Computed values

At the PBEsol+D3(BJ) level, SiC [Cmmm] (under 3 GPa pressure) shows a V/N of 14.0 Å3/atom. In the lab, SiC (R3m) at ambient pressure shows a volume of 10.35 Å³/atom (diffraction).

At the r2SCAN-L level, L10 FePt [P4/mmm] shows a V/N of 14.0 Å3/atom. In the lab, it shows a volume of 13.80 Å³/atom (diffraction).

According to GGA-PBEsol, Ba$_{2}$ZrMnO$_{6}$ [Fm-3m] (remark: not the ground state) has a V/N of 12.9 Å3/atom.

According to LDA, Cs2AgAuTe2 [P-6m2] has a V/N of 34.3 Å3/atom.

At the PET-OMAD-S (machine-learned potential) level, NaBa$_{4}$CuC$_{2}$O$_{10}$ [I-42m] (under 12 GPa pressure) shows a V/N of 12.7 Å3/atom.

According to B3LYP, CN [Pnnm] (under uniaxial strain of -0.5% in the [010] direction) has a V/N of 6.2 Å3/atom.

At the TM level, LaFe$_{2}$C$_{2}$ [Fmmm] shows a V/N of 12.1 Å3/atom.

According to MACE-MPA-0 (machine-learned potential), Ti$_{3}$C [Cmmm] has a V/N of 14.2 Å3/atom.

At the r2SCAN+D3(BJ)-ATM+SOC level, GeP$_{2}$ [Pa-3] shows a V/N of 17.4 Å3/atom.

According to r²SCAN, ZrSi2-type HfGe$_{2}$ has a V/N of 17.8 Å3/atom. Experimentally, it has a volume of 18.03 Å³/atom (diffraction).

According to r²SCAN, CsGaBr3 [C2/m] has a V/N of 39.7 Å3/atom.

At the PET-OMat-S (machine-learned potential) level, Ta$_{3}$Sc$_{2}$Zn [P4/mmm] shows a V/N of 19.0 Å3/atom.